First-principles data

Formula, Space group, System, Theory, Result, experiment
SnIn2Te4, "I-4, #82", -, r²SCAN+rVV10, volume 35.3 Å³ per atom, -
MgAg2GeSe4, "I-4, #82", Al_{i} center, "r²SCAN+rVV10, against HSE06's band edges", "defect's deepest level, from the nearer band edge 0.57 eV", -
CsSbSe2, "P21/c, #14", -, r²SCAN+rVV10, volume 35.3 Å³ per atom, volume = 35.65 Å³/atom (diffraction)
Al2MgGeN4 (103) surface, "I-42m, #121", -, DFT-PBEsol, surface energy 2.45 J/m², -
pyrite-type MgSe2, Pa-3, -, DFT-HSE06, magnetic moment 0.00 μB per atom, -
Zn4Ir2Pr (110) surface, "P42/mnm, #136", -, DFT-r2SCAN, adsorption energy of whole H2 in r2SCAN -0.08 eV, -
GeTa3Te6, Pnma, -, r²SCAN+rVV10, volume 26.5 Å³ per atom, -
Al2La2Ge3, "C2/m, #12", -, r²SCAN+rVV10, formation energy -0.69 eV per atom, -
OsV3Ta2 (11-20) surface, "R-3m, #166", -, DFT-r2SCAN, surface energy 3.28 J/m², -
Sr5V3O13, P63/m, -, DFT-r2SCAN, volume 15.5 Å³ per atom, -
Zn8ScSi7Sb16 (112) surface, "I-4, #82", -, DFT-r2SCAN, surface energy 0.64 J/m², -
AlIn2P3, "Cc, #9", -, DFT-HSE06, calculated band gap 2.25 eV, -
antifluorite rubidium selenide, "Fm-3m, #225", -, r²SCAN+rVV10, volume 42.3 Å³ per atom, volume = 42.97 Å³/atom (diffraction)
InAl3N4, Cm, Mn on In's site, "r²SCAN, against HSE06's band edges", "defect's donor level, below the conduction-band bottom 1.95 eV; defect's acceptor level, above the valence-band top 2.48 eV; defect's deepest level, from the nearer band edge 1.55 eV", -
Ga36PN35, "P3m1, #156", pH: 7, "a Pourbaix diagram (r²SCAN, with tabulated energies of ions and oxides)", "driving force to decompose in water at pH 7 and 1.23 V 2.56 eV per atom; share of its atoms other than O and H that dissolve or leave as gas at pH 7 and 1.23 V 50 %; volume of the solids with oxygen that it turns into at pH 7 and 1.23 V, over its own 1.1", -
Ir5La, "P6/mmm, #191", -, DFT-r2SCAN, bulk modulus 239 GPa, -